First-principles data

GGA-PBE run on ZrHfSe4, two-dimensional crystal, +1.6% in-plane biaxial strain finished: E_vac − E_CBM = 5.0 eV
GGA-PBEsol run on zirconium ditelluride, two-dimensional crystal, uniaxial strain εxx = +1%, x ∥ shortest lattice vector (remark: without LO-TO splitting) finished: maximum zone-center phonon frequency (no LO-TO splitting) = 218 1/cm
GGA-PBEsol run on orthorhombic Ti3HfCN (No. 38) finished: density of states within about 0.2 eV of the Fermi energy = 0.563 states/eV per atom
PBE+U run on trigonal Ag5V2O6 (No. 162) finished: volume per atom = 13 Å^3/atom
WC run on orthorhombic CrZn2Ge2 (No. 44) finished: density of states within about 0.2 eV of the Fermi energy = 0.380 states/eV per atom, electron spin polarization in an energy window around EF = -21.07 %, largest atomic spin magnetic moment = 1.965 μB
GGA-PBEsol run on hexagonal Ga2InMn9 (No. 189), (0001)-plane biaxial strain: -1% (remark: doubtful) finished: strain perpendicular to the (0001) plane = 0.695 %
SevenNet-0 (machine-learned potential) run on hexagonal TlScS2 (No. 194), applied [0001]–[1-100] shear of +1.8% finished: E_strain = 0.276 meV per atom, shearing stress = 0.212 GPa
GGA-PBEsol run on ZrS2 (I-42d) finished: C33 = 23.17 GPa, C44 = 6.78 GPa, Poisson's ratio (Hill) = 0.248, longitudinal wave speed cL in a polycrystal = 2.224 km/s, polycrystalline transverse sound velocity = 1.288 km/s, Debye characteristic temperature from elastic data = 138.3 K
Stillinger-Weber (force field) run on rhombohedral ZnHgSeTe (No. 160), under biaxial strain of +2.4% in the (0001) plane, other dimensions fixed finished: lowest ω_opt(Γ) (< 0 if imaginary) = 56.07 1/cm
PET-MAD-S 1.6 (machine-learned potential) run on monoclinic AlGa3N2Sb2 (No. 8) finished: lowest ω_opt(Γ) (< 0 if imaginary) = 59.37 1/cm
GGA-PBE run on gamma′-Fe4C, uniaxial ε_[110] = +2.4%, ε⊥ = 0 (remark: doubtful) finished: E_strain = 5.002 meV per atom
Stillinger-Weber (force field) run on cubic Hg4SeTe3 (No. 215), [111] axis strained uniaxially by -3.6% finished: lowest ω_opt(Γ) (< 0 if imaginary) = 51.95 1/cm
vdW-DF2 run on hexagonal lanthanum bromide finished: volume per atom = 34 Å^3/atom; vs experiment: volume 30.98 Å³/atom (diffraction)
GGA-PBEsol run on Ru3Co2Ni (P-3m1) finished: D_calc = 11.07 g/cm³, avg. NN distance rNN = 2.409 angstrom, unit-cell parameter a = 4.067 angstrom, lattice constant c = 5.023 angstrom, Ru-site bond length averaged over the 8 nearest neighbours = 2.524 angstrom
GGA-PBEsol run on MnIr3 (Cmcm), +1% biaxial strain in the (001) plane finished: density of states within about 0.4 eV of the Fermi energy = 0.962 states/eV per atom, largest atomic spin magnetic moment = 2.114 μB, E_strain = 5.264 meV per atom, ⟨σ∥⟩ (tension positive) = 6.180 GPa
PET-OMat-S (machine-learned potential) run on tetragonal cesium silver antimony iodide (No. 123) finished: volume per atom = 45 Å^3/atom